Simulation summary

InCo4Mn2Sb (space group P4/mmm), double counting: fixed, kelvin: 1200; PBEsol+DMFT at 1200 K with a fixed double counting, paramagnetic; paramagnet's gap by DMFT: 0.0 eV; paramagnet's largest lasting local moment along one axis by DMFT: 3.5 μB; largest instantaneous local moment along one axis by DMFT: 3.64 μB
Cr2LiO4 (space group Pmc2_1), double counting: following, kelvin: 600; PBEsol+DMFT at 600 K, paramagnetic; paramagnet's gap by DMFT: 0.5 eV; paramagnet's largest lasting local moment along one axis by DMFT: 2.8 μB; largest instantaneous local moment along one axis by DMFT: 3.02 μB
Fe2Sr3O5Cl2 (space group I4/mmm), double counting: following, kelvin: 600; PBEsol+DMFT at 600 K, paramagnetic; paramagnet's gap by DMFT: 2.6 eV; paramagnet's largest lasting local moment along one axis by DMFT: 4.6 μB; largest instantaneous local moment along one axis by DMFT: 4.67 μB; vs experiment: Fe2Sr3O5Cl2 (I4/mmm): optical gap 2.2 eV (from a Tauc plot that assumes a direct gap, at room temperature, by spectroscopic ellipsometry, on a single crystal)
CuMnTi2 (space group P4/mmm), double counting: fixed, kelvin: 600; PBEsol+DMFT at 600 K with a fixed double counting, paramagnetic; paramagnet's gap by DMFT: 0.0 eV; mass enhancement by DMFT: 1.2; electronic heat capacity coefficient γ by DMFT, per formula unit: 9.1 mJ/(mol K²); paramagnet's largest lasting local moment along one axis by DMFT: 0.1 μB; largest instantaneous local moment along one axis by DMFT: 1.82 μB